Nb3V2CN4 (space group Amm2), +4.5% biaxial strain in the (010) plane by r2SCAN => longest Nb–neighbour distance in the first coordination sphere 2.313 Å, relative change in the (010) interplanar spacing -2.150 %
Co9PtNi2 (space group P4/mmm), +3% biaxial strain in the (001) plane by PBEsol (remark: doubtful) => strain energy per atom 15.11 meV/atom
GaAl3N4 (space group Cm) by PBEsol => volume per atom 10.7 Å³/atom
In2Si2O7 (space group C2/m) by r2SCAN => volume per atom 12.0 Å³/atom; vs measured: volume 11.89 Å³/atom (300 K, diffraction)